Calculated properties

AuCs₃I₂ (No. 139) | GGA-PBEsol (remark: without LO-TO splitting) | highest zone-center phonon 71 cm-1
PdK₂H₆ (No. 225), on the lattice of Rb2PdH6 | GGA-PBEsol (remark: without LO-TO splitting) | highest zone-center phonon 1935 cm-1
V₂Zn₃O₈ (No. 2) | r²SCAN (remark: without LO-TO splitting) | highest zone-center phonon 908 cm-1
InAl₂Y₃N₆ (No. 12) | r²SCAN (remark: without LO-TO splitting) | highest zone-center phonon 687 cm-1
In2Al4Sb3As3 (P3m1) | MACE-MPA-0 (machine-learned potential) (remark: without LO-TO splitting) | highest zone-center phonon 312 cm-1
InSnAu₄ (No. 65) | PET-OMat-S (machine-learned potential) (remark: without LO-TO splitting) | highest zone-center phonon 135 cm-1
GaRh₇ (No. 225) | HSE06 (remark: without LO-TO splitting) | highest zone-center phonon 265 cm-1
CaLiTeI (No. 160) | LDA (remark: without LO-TO splitting) | highest zone-center phonon 342 cm-1
NiS₂ (No. 58), on the lattice of NiSe2 | GGA-PBEsol (remark: without LO-TO splitting) | highest zone-center phonon 339 cm-1 [experiment: unstrained NiS2 (Pa-3): highest zone-centre phonon 490 cm⁻¹ (Raman)]
TiCoGe (P-62m), +3.6% biaxial strain in the (0001) plane, other dimensions held | PET-OMat-S (machine-learned potential) (remark: without LO-TO splitting) | highest zone-center phonon 264 cm-1
LiSi₂Sb₃ (No. 44) | GGA-PBEsol (remark: without LO-TO splitting) | highest zone-center phonon 384 cm-1
VRu (P4/mmm) | GGA-PBEsol (remark: without LO-TO splitting) | highest zone-center phonon 85 cm-1